Within DFT (r2SCAN), Ti6NiN4 [I4/mmm] is found to have a volume per atom of 10.9 Å³ per atom.

Within DFT (r2SCAN), Y4C5 [P2/m] is found to have a volume per atom of 16.1 Å³ per atom.

Within r²SCAN+rVV10, HfSc2N [Immm] is found to have a volume per atom of 17.9 Å³ per atom.

Within r²SCAN+rVV10, La5SrTe8 [I-4] is found to have a volume per atom of 32.6 Å³ per atom.

BiAg2CsS3 [P21/c] was studied in r²SCAN+rVV10, where its volume per atom equals 26.2 Å³ per atom. As measured, BiAg2CsS3 (P21/c) has a volume of 26.34 Å³/atom (diffraction).

Within DFT (r2SCAN), La8Ge5Bi [I-4] is found to have a volume per atom of 30.4 Å³ per atom.

Within hybrid DFT (HSE06), In2Ga3P3S3 [Pmm2] is found to have a volume per atom of 23.4 Å³ per atom.

Within r²SCAN+rVV10, hcp Cd [P63/mmc] is found to have a volume per atom of 21.4 Å³ per atom. Experimentally, it has a volume of 21.59 Å³/atom (diffraction).